At the PBEsol level, ordered Hf$_{0.5}$Ti$_{0.5}$N (P4/mmm, tetragonal) shows a density of states within about 0.2 eV of the Fermi energy of 0.392 states/eV per atom and a Fermi-surface average of v$_F$ of 7.679 10⁵ m/s.

At the SevenNet-l3i5+D3(BJ) (machine-learned potential) level, BiCuSCl$_2$ (Cmcm, orthorhombic) shows a formation enthalpy of -0.70 eV atom⁻¹.

According to SevenNet-0 (machine-learned potential), RuCo5 (P2/m) (-1% uniaxial strain along [010]) has a strain-induced change in total energy of 0.476 meV per atom and a longitudinal stress in uniaxial tension (+) or compression (−) of -1.393 GPa.

In the lab, LiInO2 (I41/amd) at ambient pressure shows a = 4.312, c = 9.342 Å (single crystal, diffraction). At the PBEsol level, lithium indium oxide (I4$_1$/amd, tetragonal) (at 5 gigapascals) shows a lattice parameter a of 4.314 Å, a lattice parameter c of 8.930 Å, a D$_{calc}$ of 6.146 g cm⁻³, a mean nearest-neighbor separation of 2.158 Å, a shortest In–X distance (X in the first shell) of 2.158 Å and a largest In–ligand distance in the first coordination shell of 2.163 Å.

According to LDA, ordered HgS$_{0.5}$Se$_{0.5}$ (P3m1, trigonal) has a formation enthalpy of -0.23 eV atom⁻¹.

At the PBEsol level, Al$_2$RuBiS$_6$ (R3, rhombohedral) (at 5 gigapascals) shows a lattice parameter a of 6.164 Å, a lattice parameter c of 16.27 Å, a D$_{calc}$ of 5.176 g cm⁻³, a mean nearest-neighbor separation of 2.362 Å and an average S-site bond length (3 nearest neighbors) of 2.374 Å.

According to HSE06@PBE, anosovite-type tantalum(V) nitride (biaxial ε$_∥$ = -2%, (001) plane) has a calculated smallest direct gap of 2.673 eV.

According to PBEsol, L21 Ni$_2$MnGe (at 7.5 gigapascals) has a density of states within about 0.2 eV of the Fermi energy of 0.671 states/eV per atom, a Fermi-surface average of v$_F$ of 3.950 10⁵ m/s, a spin polarization near E$_F$ of -26.26 % and a highest spin magnetic moment among all atomic sites of 3.122 Bohr magnetons.

At the r²SCAN level, GeSc$_2$SeTe$_3$ (Imm2, orthorhombic) (at 1 gigapascals) shows a lattice parameter a of 5.749 Å, a lattice constant b of 5.778 Å, a lattice parameter c of 11.56 Å, a D$_{calc}$ of 5.399 g cm⁻³, a mean nearest-neighbor separation of 2.809 Å and a shortest Se–X distance (X in the first shell) of 2.679 Å.

According to LDA, MnFeGe2 (P21) (+0.8% uniaxial strain along [100]) has a magnetization M of 0.74 μ_B/atom.

According to PBE, Ga$_3$Ni$_{20}$B$_6$ (Fm-3m, cubic) has a formation enthalpy of -0.33 eV atom⁻¹.

According to PBE+U, Ta3VO10 (Amm2) has an atomic volume of 16.6 A^3/atom.

At the r²SCAN level, ordered W$_{0.75}$Mo$_{0.25}$O$_3$ (Cm, monoclinic) (at 2.5 gigapascals) shows a lattice parameter a of 10.68 Å, a lattice constant b of 10.69 Å, a lattice parameter c of 3.876 Å, a D$_{calc}$ of 6.297 g cm⁻³, a mean nearest-neighbor separation of 1.786 Å and a shortest O–X distance (X in the first shell) of 1.727 Å.

At the PBE level, ordered Si$_{0.5}$Ge$_{0.5}$ (I-4m2, tetragonal) (biaxial ε$_∥$ = -2.4%, (001) plane) shows a CBM effective mass of 0.27 mₑ.

Experimentally, unstrained ZnCa2N2 (I4/mmm) has a volume of 16.26 Å³/atom (diffraction). According to PBE, ZnCa$_2$N$_2$ (I4/mmm, tetragonal) (biaxial ε$_∥$ = +0.8%, (001) plane) has an atomic volume of 16.5 A^3/atom.

According to PET-OMat-S (machine-learned potential), TaN (P-62m) has an elastic modulus C$_{44}$ of 192.6 GPa.